{"formula": "CaZrSiGeO7", "sg": "P1", "xc": "HSE06", "theoretical band gap [eV]": 6.43}
{"formula": "La2AuZnAg2", "sg": "Cm", "xc": "PBEsol", "average DOS within approximately ±0.4 eV of the Fermi level [states/eV per atom]": 0.723, "max. Γ phonon freq. (computed cell) [1/cm]": 178.3}
{"formula": "Ti2Co", "sg": "I4/mmm", "xc": "optB88-vdW", "average DOS within approximately ±0.2 eV of the Fermi level [states/eV per atom]": 0.898, "mean carrier speed at the Fermi energy [10⁵ m/s]": 2.712, "degree of spin polarisation around E_F [%]": 4.64, "highest spin moment of any atom [μB]": 0.233}
{"formula": "Cu4Sn", "sg": "I4/m", "case": "-1.6% biaxial strain parallel to (001)", "xc": "r2SCAN", "average DOS within approximately ±0.2 eV of the Fermi level [states/eV per atom]": 0.252, "strain energy [meV per atom]": 2.992, "half-trace of the in-plane stress tensor (compression negative) [GPa]": -2.511}
{"formula": "AgCu2Al", "sg": "P4/mmm", "xc": "r2SCAN", "V/N [Å^3/atom]": 13.7}
{"formula": "Rb4H2ClBr", "sg": "P2/m", "case": "P = 6 GPa", "xc": "HSE06", "unit-cell parameter a [Å]": 7.324, "b lattice parameter [Å]": 4.121, "lattice parameter c [Å]": 7.143, "ρ [g cm⁻³]": 3.740, "mean nearest-neighbor separation [Å]": 2.849, "average distance from the Rb site to its 6 nearest neighbors [Å]": 2.954}
{"formula": "Ta2AgGa5", "sg": "P4/mmm", "xc": "SevenNet-0 (machine-learned potential)", "E_form [eV per atom]": 0.00}
{"formula": "MoPt2Se4Te2", "sg": "P-3m1", "xc": "rVV10", "remark": "without LO-TO splitting", "highest phonon wavenumber at q = 0 (without LO–TO splitting) [1/cm]": 192}
{"formula": "MgZn4S4Te", "sg": "P1", "xc": "SevenNet-l3i5 (machine-learned potential)", "K_0 [GPa]": 60}
{"formula": "MgZn4S5", "sg": "R3m", "case": "on the lattice of MgCd4S5", "xc": "PBEsol", "remark": "without LO-TO splitting", "highest phonon wavenumber at q = 0 (without LO–TO splitting) [1/cm]": 307}
{"formula": "Ti2Pt2Pd2InAl", "sg": "P-4m2", "xc": "PBEsol", "C33 [GPa]": 207.7, "C44 [GPa]": 75.85, "Poisson's ratio (Voigt–Reuss–Hill average)": 0.423, "speed of sound (longitudinal, polycrystalline) [km s⁻¹]": 4.402, "transverse wave speed c_T in a polycrystalline solid [km s⁻¹]": 1.611, "elastic Debye temperature θ_D [K]": 218.4}
{"formula": "WMoRhAl9", "sg": "P312", "xc": "MS0", "average DOS within approximately ±0.4 eV of the Fermi level [states/eV per atom]": 0.314}
{"formula": "Pb4SnSTe4", "sg": "R-3m", "case": "-1% biaxial strain in the (10-10) plane", "xc": "r2SCAN", "strain energy [meV per atom]": 1.565, "half-trace of the in-plane stress tensor (compression negative) [GPa]": -0.774}
{"formula": "Mn2SnO4", "sg": "Cmmm", "xc": "HSE06", "theoretical lowest direct band-gap energy E_dir [eV]": 3.146, "highest spin moment of any atom [μB]": 4.471}
{"formula": "CoAl7", "sg": "Fm-3m", "case": "fixed CoPd7 cell", "xc": "HSE06", "remark": "doubtful", "degree of spin polarisation around E_F [%]": -26.50}
{"formula": "In4PAsSb2", "sg": "R3m", "xc": "LDA", "E_form [eV per atom]": -0.12}
{"formula": "InAl7N5As3", "sg": "Pm", "xc": "HSE06", "theoretical band gap [eV]": 0.28}
{"formula": "ordered Ba0.5Ca0.5F", "sg": "R-3m", "xc": "r2SCAN", "E_form [eV per atom]": -3.14}
{"formula": "Hf2N2S", "sg": "P-3m1", "xc": "PET-MAD-S 1.6 (machine-learned potential)", "E_form [eV per atom]": -2.03}
{"formula": "zinc blende gallium(III) arsenide", "case": "+4.5% uniaxial deformation along [001]", "xc": "GFN1-xTB (tight binding)", "V/N [Å^3/atom]": 24.5, "expt.": "unstrained GaAs (F-43m): volume = 22.59 Å³/atom (diffraction)"}
{"formula": "Pb2LaNbO6", "sg": "I4/m", "xc": "MACE-MPA-0 (machine-learned potential)", "V/N [Å^3/atom]": 15.7}
{"formula": "CuZnScSe3", "sg": "Cm", "xc": "HSE06", "V/N [Å^3/atom]": 24.2}
{"formula": "RuRh4Ti5", "sg": "P4/mmm", "xc": "PBEsol", "average DOS within approximately ±0.2 eV of the Fermi level [states/eV per atom]": 1.173, "C11 [GPa]": 218.8, "C12 [GPa]": 237.8, "C13 [GPa]": 180.6, "C33 [GPa]": 283.5, "C44 [GPa]": 67.15}
{"formula": "Ca2Rh2Zn", "sg": "Immm", "xc": "HISS", "remark": "doubtful: it relaxed to a cell whose proportions differ from the given one's by over 8%; without LO-TO splitting", "highest phonon wavenumber at q = 0 (without LO–TO splitting) [1/cm]": 241}